Simulation summary

Task: estimate the DFT (LDA) result for beta-GaSe (No. 194).
Answer: V/N 24 Å3/atom
As measured, it has a volume of 24.24 Å³/atom (diffraction).

Q: What does DFT-r2SCAN give for Ti2NbCN2 (Amm2) (+0.5% biaxial strain in the (100) plane)?
A: The V/N is 10 Å3/atom.

Task: estimate the DFT-PBEsol result for the calcium iron hydride Ca2FeH6 (No. 225).
Answer: V/N 9 Å3/atom

Q: What does PET-OMat-S (machine-learned potential) give for intermetallic GdRu2 (No. 227) (remark: not the ground state)?
A: The V/N is 18 Å3/atom.

Task: estimate the DFT-PBEsol result for GaAlN2 (P3m1) (-1% biaxial strain in the (0001) plane).
Answer: V/N 11 Å3/atom

Q: What does DFT (LDA) give for the cobalt zirconium silicide Co2ZrSi2 (No. 139) (-2.25% uniaxial strain along [110])?
A: The V/N is 13 Å3/atom.

Task: estimate the PET-OMat-S (machine-learned potential) result for cubic PbTiO3 (at 4 GPa).
Answer: V/N 12 Å3/atom
Measurements on PbTiO3 (P4mm) at ambient pressure find a volume of 12.62 Å³/atom (298 K, diffraction).

Task: estimate the PET-MAD-S 1.6 (machine-learned potential) result for the hafnium molybdenum carbide Hf2Mo2C3 (No. 160) (+3% biaxial strain in the (11-20) plane).
Answer: V/N 13 Å3/atom

Task: estimate the GFN1-xTB (tight binding) result for ScB7P8 (No. 187).
Answer: V/N 15 Å3/atom

Q: What does SevenNet-0 (machine-learned potential) give for delta-NiIn?
A: The V/N is 16 Å3/atom.

Task: estimate the DFT (LDA) result for the lead zirconium titanium oxide Pb2ZrTiO6 (No. 107).
Answer: V/N 13 Å3/atom

Q: What does DFT (LDA) give for CsTlCl3 (Fm-3m) (-1% uniaxial strain along [110])?
A: The V/N is 32 Å3/atom.

Q: What does DFT-PBEsol give for the scandium tantalum niobium oxide Sc2TaNbO8 (No. 5)?
A: The V/N is 12 Å3/atom.

Task: estimate the DFT-PBEsol result for TlAlSe2 (I4/mcm).
Answer: V/N 25 Å3/atom

Q: What does DFT-r2SCAN give for the potassium tungsten oxide K3W4O12 (No. 229) (at 8 GPa)?
A: The V/N is 12 Å3/atom.

Q: What does revTPSS give for fcc Ir?
A: The V/N is 14 Å3/atom.
In the lab, it shows a volume of 14.15 Å³/atom (diffraction).

Task: estimate the DFT-PBEsol result for intermetallic TaCuAl (No. 38) (at 4 GPa).
Answer: V/N 14 Å3/atom

Q: What does PBE+U give for thortveitite-type Mn2V2O7 (+1% biaxial strain in the (100) plane)?
A: The V/N is 13 Å3/atom.
When unstrained Mn2V2O7 (C2/m) is measured, the volume is 12.85 Å³/atom (diffraction).

Q: What does MACE-MPA-0 (machine-learned potential) give for HfZrGe2O8 (No. 6)?
A: The V/N is 11 Å3/atom.

Task: estimate the PET-OMat-S+D3(BJ) (machine-learned potential) result for the indium tantalum chloride InTaCl8 (No. 3).
Answer: V/N 28 Å3/atom

Q: What does DFT-PBE give for T′-La2PdO4 (No. 139)?
A: The V/N is 15 Å3/atom.
In experiments on it, the volume is 14.82 Å³/atom (diffraction).

Q: What does PET-MAD-S 1.6 (machine-learned potential) give for Ca2SnPCl3 (No. 123)?
A: The V/N is 27 Å3/atom.

Q: What does DFT-PBEsol give for the barium silver sulfide BaAg2S2 (No. 164)?
A: The V/N is 23 Å3/atom.
In the lab, BaAg2S2 (P-3m1) shows a volume of 23.97 Å³/atom (diffraction).

Task: estimate the SevenNet-0 (machine-learned potential) result for intermetallic In3Sn2 (No. 69) (+1.6% biaxial strain in the (001) plane) (remark: doubtful: it relaxed to a cell whose proportions differ from the given one's by over 8%).
Answer: V/N 28 Å3/atom